With AM05, we obtain for Mg₃Al [Pm-3m, #221] an average DOS within approximately ±0.2 eV of the Fermi level of 0.406 states/eV per atom and a ⟨vF⟩ of 10.08 10⁵ m/s.
With GGA-PBE, we obtain for zinc-blende cadmium monosulfide [F-43m, #216] a relative energy vs. the wurtzite polymorph of 1.27 meV/atom.
With PET-OMat-S (machine-learned potential), we obtain for Gd₂MnAlO₆ [R-3, #148] (at 4 GPa) a cell volume per atom of 10.9 Å3/atom.
With PBEsol+D3, we obtain for BAlAsBi [R3m, #160] a hole conductivity effective mass (directional harmonic mean) of 0.111 m₀.
Calculations on tantalum diphosphide (TaP₂) [C2/m, #12] with GGA-PBEsol yield a ρ of 8.611 g/cc, a mean nearest-neighbour distance of 2.447 Å, a cell parameter a of 8.832 Å, a unit-cell parameter b of 3.249 Å, a c of 7.480 Å and a conventional unit cell angle β of 119.2 deg. Experimentally, it has a density of 8.41 g/cm³ (NbAs2 type) and a = 8.869, b = 3.269, c = 7.499 Å (single crystal, single-crystal X-ray diffraction, on the paper's own axes).
Calculations on beta-gallium sesquioxide [C2/m, #12] (+3% biaxial strain in the (100) plane, other dimensions held) with GGA-PBEsol yield an energy relative to the unstrained structure of 21.27 meV/atom and an average in-plane stress (σxx + σyy)/2 (tensile > 0) of 10.42 GPa.
Calculations on NbWAl₆ [P4/mmm, #123] with r²SCAN yield a cell volume per atom of 15.3 Å3/atom.
With GGA-PBEsol, we obtain for ZrSi2O6 [C222] (+1.2% biaxial strain in the (001) plane) a maximum distance from O to its first-shell neighbors of 1.627 Å and a strain component in the direction normal to (001) of -1.571 %.
With PBE+D3(BJ), we obtain for TiSn₃S₂Se₆ [P3m1, #156] (at 3 GPa) a relative volume variation of -6.893 %.
Calculations on rock-salt potassium fluoride (+2.4% biaxial strain in the (001) plane, other dimensions held) with MACE-MPA-0 (machine-learned potential) yield an energy relative to the unstrained structure of 5.036 meV/atom and an average in-plane stress (σxx + σyy)/2 (tensile > 0) of 1.575 GPa.
With HSE03, we obtain for a sheet of gallium monoselenide (GaSe) (on the lattice of GaTe) an IP of 6.05 eV.
With GGA-PBEsol, we obtain for zirconium(IV) silicate (ZrSiO₄) [P2, #3] a formation energy per atom of -3.01 eV/atom. As measured, ZrSiO4 (phase not stated) has a formation enthalpy of -2024 kJ/mol (single crystal, 298.15 K, derived from oxide decomposition equilibrium).
With r²SCAN, we obtain for Ta₂WNbP₄ [P3m1, #156] an average DOS within approximately ±0.2 eV of the Fermi level of 0.283 states/eV per atom.
Calculations on MgHf₂O₅ [Cmcm, #63] (+2.25% uniaxial strain along [001], other dimensions held) with GGA-PBEsol yield a uniaxial stress (tension positive) of 5.441 GPa.
Calculations on PtAgPb [Imma, #74] (+1.5% shear strain between [010] and [100]) with DFT-LDA yield a mean nearest-neighbour distance of 2.797 Å, a smallest first-neighbour distance of lead of 3.004 Å and a maximum distance from Pb to its first-shell neighbors of 3.452 Å.
Calculations on ZnTe [P6422] with PBE+D3(BJ) yield a cell volume per atom of 25.4 Å3/atom. When ZnTe (F-43m) is measured, the volume is 28.08 Å³/atom (diffraction).
With GGA-PBE, we obtain for Ge₄SiC₃ [P3m1, #156] a cell volume per atom of 15.7 Å3/atom.
Calculations on Ta2O5 [Pmm2] (-1% biaxial strain in the (001) plane) with GGA-PBE yield an energy relative to the unstrained structure of 3.065 meV/atom and an average in-plane stress (σxx + σyy)/2 (tensile > 0) of -3.593 GPa.
With GGA-PBEsol, we obtain for CoCuAl2 [P4/mmm] a lowest q = 0 optical phonon frequency ν_opt (minus sign if imaginary) of 107.1 cm^-1.
With r²SCAN, we obtain for GaAl5P6 [Cm] (-2.4% uniaxial strain along [010]) a theoretical bandgap energy of 1.67 eV.
With HSE06@PBE, we obtain for Al₃B₅N₈ [Pmm2, #25] a theoretical Eg^dir of 4.826 eV.
With GGA-PBEsol, we obtain for a sheet of Ga₃As₃H₂ (on the lattice of Ga3P3H2) a theoretical Eg^dir of 1.213 eV.
Calculations on Ni₂In₃ [P-3m1, #164] (at 16 GPa) with PBE+SOC yield an average DOS within approximately ±0.2 eV of the Fermi level of 0.294 states/eV per atom.
With DFT-LDA, we obtain for NbMo₃S₈ [Pmm2, #25] a cell volume per atom of 17.2 Å3/atom.
Calculations on Sr2MgWO6 [I4/m] (-3% biaxial strain in the (001) plane, other dimensions held) with GGA-PBE (remark: doubtful) yield a conduction-band effective mass of 1.23 m₀.
With GGA-PBEsol, we obtain for In5GaPAs5 [Cm] a cell volume per atom of 26.8 Å3/atom.
Calculations on AlCu [R-3m] with PW91 (remark: without LO-TO splitting) yield a highest-frequency Γ mode without LO–TO splitting of 324 cm^-1.
Calculations on YSb₂ [P6/mmm, #191] with revTPSS (remark: doubtful) yield an average DOS within approximately ±0.2 eV of the Fermi level of 0.763 states/eV per atom and a ⟨vF⟩ of 5.943 10⁵ m/s.
With PBE+D3(BJ), we obtain for Mo₃ReS₈ [Imm2, #44] (+1.5% uniaxial strain along [100], other dimensions held) a mean nearest-neighbour distance of 2.393 Å, a smallest first-neighbour distance of molybdenum of 2.399 Å and a maximum distance from Mo to its first-shell neighbors of 2.433 Å.
With MACE-MPA-0 (machine-learned potential), we obtain for Co3Ni2Si10 [C2/m] (remark: without LO-TO splitting) a highest-frequency Γ mode without LO–TO splitting of 362 cm^-1.
Calculations on YTaB₄ [Pmmm, #47] with r²SCAN yield an average DOS within approximately ±0.2 eV of the Fermi level of 0.115 states/eV per atom.
With SevenNet-l3i5 (machine-learned potential), we obtain for MgMnTe2 [Cm] (+1.5% uniaxial strain along [001]) an energy relative to the unstrained structure of 1.208 meV/atom and a uniaxial stress (tension positive) of 0.766 GPa.